[r²SCAN] SrCaHf2O6 (I-42m, #121), -3.6% (001) biaxial strain, out-of-plane dimension fixed: average nearest-neighbour interatomic distance = 2.120 Å, min. Hf–1NN distance = 2.022 Å, maximum first-shell Hf–neighbour separation r_max = 2.063 Å
[PET-OMAD-S (machine-learned potential)] ScAlN2 (P-3m1, #164), under biaxial strain of +1.5% in the (0001) plane (remark: without LO-TO splitting): ω_max(Γ) = 715 cm-1
[PET-OMat-S (machine-learned potential)] CeBrCl2 (Pm, #6): mean atomic volume = 28.3 Å³ per atom
[GW (G₀W₀@PBE)] matlockite (PbFCl) (P4/nmm): theoretical bandgap = 4.78 eV [observed: band gap 5.2 eV (single crystal, reflection spectroscopy)]